Within Boltzmann equation in r²SCAN, F3 In1 in Cmcm, #63 (temperature: 300) is found to have an average lattice thermal conductivity at room temperature from the Boltzmann transport equation with r2SCAN of 2.12 W/mK, a smallest principal value of the lattice thermal conductivity tensor at room temperature from the Boltzmann transport equation with r²SCAN of 1.74 W/mK, a highest-to-lowest directional ratio of lattice thermal conductivity κ$_{l}$ at room temperature obtained by solving the BTE with r2SCAN force constants of 1.47, a mean relative phonon linewidth at room temperature (r2SCAN) of 5.0 % and a r2SCAN coherence fraction κ$_{C}$/(κ$_{P}$ + κ$_{C}$) at room temperature of 21 %.

S3 Sb1 Sc1 in Pnma, #62 (temperature: 300) was studied in Boltzmann equation in r²SCAN+rVV10, where its average lattice thermal conductivity at room temperature from the Boltzmann transport equation with r2SCAN equals 4.09 W/mK, its vdW-corrected r2SCAN phonon thermal conductivity κ$_{ph}$ in the direction of poorest heat conduction at room temperature equals 1.57 W/mK, its lattice thermal conductivity anisotropy κ$_{max}$/κ$_{min}$ at room temperature (dispersion-corrected r2SCAN) equals 5, its mean relative phonon linewidth at room temperature (dispersion-corrected r2SCAN) equals 1.6 % and its proportion of κ$_{L}$ due to wave-like phonon tunnelling at room temperature (Boltzmann equation, r2SCAN) equals 4.62 %.

Mg2AlNbO6 in R3 (temperature: 300, grain: 20) was studied in Boltzmann equation in r²SCAN, where its average lattice thermal conductivity at room temperature from the Boltzmann transport equation with r2SCAN equals 8.35 W/mK, its smallest principal value of the lattice thermal conductivity tensor at room temperature from the Boltzmann transport equation with r²SCAN equals 7.47 W/mK, its highest-to-lowest directional ratio of lattice thermal conductivity κ$_{l}$ at room temperature obtained by solving the BTE with r2SCAN force constants equals 1.18, its mean relative phonon linewidth at room temperature (BTE, r2SCAN) equals 1.87 %, its proportion of κ$_{L}$ due to wave-like phonon tunnelling at room temperature (Boltzmann equation, r2SCAN) equals 5.05 % and its r2SCAN orientationally averaged lattice thermal conductivity κ$_{lat}$ for 20 nm grains at room temperature equals 3 W/mK.

Cu2 Ge1 O3 in Cmc2$_{1}$, #36 (temperature: 300) was studied in Boltzmann equation in r²SCAN (remark: relaxed again to an a axis 19% shorter than its try's), where its average lattice thermal conductivity at room temperature from the Boltzmann transport equation with r2SCAN equals 2.69 W/mK, its minimum over directions of the r2SCAN lattice thermal conductivity (LTC) at room temperature equals 1.19 W/mK, its r2SCAN anisotropy ratio (max/min) of the lattice thermal conductivity κ$_{L}$ at room temperature equals 3.5, its mean relative phonon linewidth at room temperature (r2SCAN) equals 3.1 % and its proportion of κ$_{L}$ due to wave-like phonon tunnelling at room temperature (Boltzmann equation, r2SCAN) equals 11.16 %.

Mn1 O6 Te1 Tl2 in P-31c, #163 (temperature: 300) was studied in Boltzmann equation in r²SCAN+rVV10 (remark: without scattering by spins), where its average lattice thermal conductivity at room temperature from the Boltzmann transport equation with r2SCAN equals 2.94 W/mK, its smallest principal value of the lattice thermal conductivity tensor at room temperature from the Boltzmann transport equation with r²SCAN equals 0.79 W/mK and its highest-to-lowest directional ratio of lattice thermal conductivity κ$_{l}$ at room temperature obtained by solving the BTE with r2SCAN force constants equals 5.10.

Cd1 Hg1 Te2 in P3m1, #156 was studied in Boltzmann equation in r²SCAN, where its average lattice thermal conductivity at room temperature from the Boltzmann transport equation with r2SCAN equals 1.15 W/mK, its smallest principal value of the lattice thermal conductivity tensor at room temperature from the Boltzmann transport equation with r²SCAN equals 1.09 W/mK, its highest-to-lowest directional ratio of lattice thermal conductivity κ$_{l}$ at room temperature obtained by solving the BTE with r2SCAN force constants equals 1.10, its mean relative phonon linewidth at room temperature (BTE, r2SCAN) equals 5.70 % and its proportion of κ$_{L}$ due to wave-like phonon tunnelling at room temperature (Boltzmann equation, r2SCAN) equals 6.00 %.

As3 Br1 Pr2 Sr2 in R-3m, #166 (temperature: 300) was studied in Boltzmann equation in r²SCAN+rVV10, where its average lattice thermal conductivity at room temperature from the Boltzmann transport equation with r2SCAN equals 3.37 W/mK, its vdW-corrected r2SCAN phonon thermal conductivity κ$_{ph}$ in the direction of poorest heat conduction at room temperature equals 1.61 W/mK, its lattice thermal conductivity anisotropy κ$_{max}$/κ$_{min}$ at room temperature (dispersion-corrected r2SCAN) equals 2.6, its mean relative phonon linewidth at room temperature (dispersion-corrected r2SCAN) equals 1.0 % and its proportion of κ$_{L}$ due to wave-like phonon tunnelling at room temperature (Boltzmann equation, r2SCAN) equals 3.35 %.

Pb2 Se1 Te1 in R-3m, #166 (temperature: 300) was studied in Boltzmann equation in r²SCAN+rVV10, where its average lattice thermal conductivity at room temperature from the Boltzmann transport equation with r2SCAN equals 1.17 W/mK, its smallest principal value of the lattice thermal conductivity tensor at room temperature from the Boltzmann transport equation with r²SCAN equals 1.12 W/mK, its highest-to-lowest directional ratio of lattice thermal conductivity κ$_{l}$ at room temperature obtained by solving the BTE with r2SCAN force constants equals 1.13, its mean relative phonon linewidth at room temperature (BTE, r2SCAN) equals 7.94 % and its proportion of κ$_{L}$ due to wave-like phonon tunnelling at room temperature (Boltzmann equation, r2SCAN) equals 18.49 %. When PbTe0.5Se0.5 (alloy, Fm-3m) is measured, the thermal conductivity is 0.88 W/(m K) (295 K, less the electrons' part).

Within Boltzmann equation in r²SCAN, O3 Rh1 Sc1 in R3c, #161 (temperature: 300, grain: 20) is found to have an average lattice thermal conductivity at room temperature from the Boltzmann transport equation with r2SCAN of 25.15 W/mK, a smallest principal value of the lattice thermal conductivity tensor at room temperature from the Boltzmann transport equation with r²SCAN of 22.92 W/mK, a highest-to-lowest directional ratio of lattice thermal conductivity κ$_{l}$ at room temperature obtained by solving the BTE with r2SCAN force constants of 1.29, a mean relative phonon linewidth at room temperature (BTE, r2SCAN) of 0.86 %, a proportion of κ$_{L}$ due to wave-like phonon tunnelling at room temperature (Boltzmann equation, r2SCAN) of 1.05 % and a r2SCAN orientationally averaged lattice thermal conductivity κ$_{lat}$ for 20 nm grains at room temperature of 7.7 W/mK.

Al3 K1 P4 Sn1 in R3m, #160 (temperature: 300) was studied in Boltzmann equation in r²SCAN+rVV10, where its average lattice thermal conductivity at room temperature from the Boltzmann transport equation with r2SCAN equals 11.86 W/mK, its vdW-corrected r2SCAN phonon thermal conductivity κ$_{ph}$ in the direction of poorest heat conduction at room temperature equals 2.10 W/mK, its lattice thermal conductivity anisotropy κ$_{max}$/κ$_{min}$ at room temperature (dispersion-corrected r2SCAN) equals 8, its mean relative phonon linewidth at room temperature (dispersion-corrected r2SCAN) equals 0.5 % and its proportion of κ$_{L}$ due to wave-like phonon tunnelling at room temperature (Boltzmann equation, r2SCAN) equals 0.62 %.

Within Boltzmann equation in r²SCAN, ZnGa2GeN4 in I-4 (temperature: 300, grain: 20) is found to have an average lattice thermal conductivity at room temperature from the Boltzmann transport equation with r2SCAN of 86.76 W/mK, a smallest principal value of the lattice thermal conductivity tensor at room temperature from the Boltzmann transport equation with r²SCAN of 85.11 W/mK, a highest-to-lowest directional ratio of lattice thermal conductivity κ$_{l}$ at room temperature obtained by solving the BTE with r2SCAN force constants of 1.03, a mean relative phonon linewidth at room temperature (BTE, r2SCAN) of 0.32 %, a proportion of κ$_{L}$ due to wave-like phonon tunnelling at room temperature (Boltzmann equation, r2SCAN) of 0.15 % and a r2SCAN orientationally averaged lattice thermal conductivity κ$_{lat}$ for 20 nm grains at room temperature of 10.8 W/mK.

Within Boltzmann equation in r²SCAN+rVV10, Cd1 Cl2 in R-3m, #166 (temperature: 300) is found to have an average lattice thermal conductivity at room temperature from the Boltzmann transport equation with r2SCAN of 2.78 W/mK, a vdW-corrected r2SCAN phonon thermal conductivity κ$_{ph}$ in the direction of poorest heat conduction at room temperature of 0.94 W/mK, a highest-to-lowest directional ratio of lattice thermal conductivity κ$_{l}$ at room temperature obtained by solving the BTE with r2SCAN force constants of 3.94, a mean relative phonon linewidth at room temperature (dispersion-corrected r2SCAN) of 4.6 % and a proportion of κ$_{L}$ due to wave-like phonon tunnelling at room temperature (Boltzmann equation, r2SCAN) of 4.55 %.